Within r²SCAN+rVV10, tetragonal AuCd2GaO4 (No. 121) is found to have a volume of 14.7 Å³ per atom.

MgCu2-type Ni2Y was studied in DFT (PBEsol), where its volume equals 14.7 Å³ per atom. In the lab, Ni2Y (Fd-3m) shows a volume of 15.43 Å³/atom (diffraction).

monoclinic AgAuBa2O4 (No. 12) was studied in DFT (PBEsol), where its volume equals 17.4 Å³ per atom.

triclinic Ga3S2SeTe3Tl3 (No. 1) was studied in DFT (LDA), where its volume equals 26.6 Å³ per atom.

BaMgCu2 (R-3m) was studied in HSE12s, where its volume equals 26.1 Å³ per atom.

monoclinic HfS2Se4TiZr (No. 8) was studied in HSE06+D3(BJ), where its volume equals 21.9 Å³ per atom.

rhombohedral Ca2Cl6InK (No. 146) was studied in DFT (LDA), where its volume equals 27.1 Å³ per atom.

Within r²SCAN+D3(BJ), tetragonal BaBiFMg (No. 129) (under biaxial strain of +1% in the (001) plane) is found to have a volume of 26.6 Å³ per atom.

monoclinic GaInS2Se (No. 8) (under biaxial strain of +1.5% in the (001) plane) was studied in DFT (r2SCAN), where its volume equals 25.7 Å³ per atom.

Within DFT (LDA), trigonal Al2GaIn3Sb6 (No. 157) (under biaxial strain of +0.75% in the (0001) plane) is found to have a volume of 31.2 Å³ per atom.

Within DFT (LDA), orthorhombic Br3F2NbRb2Se (No. 42) is found to have a volume of 26.5 Å³ per atom.

hexagonal Cu2Na2SeTe (No. 187) was studied in DFT (r2SCAN), where its volume equals 21.8 Å³ per atom.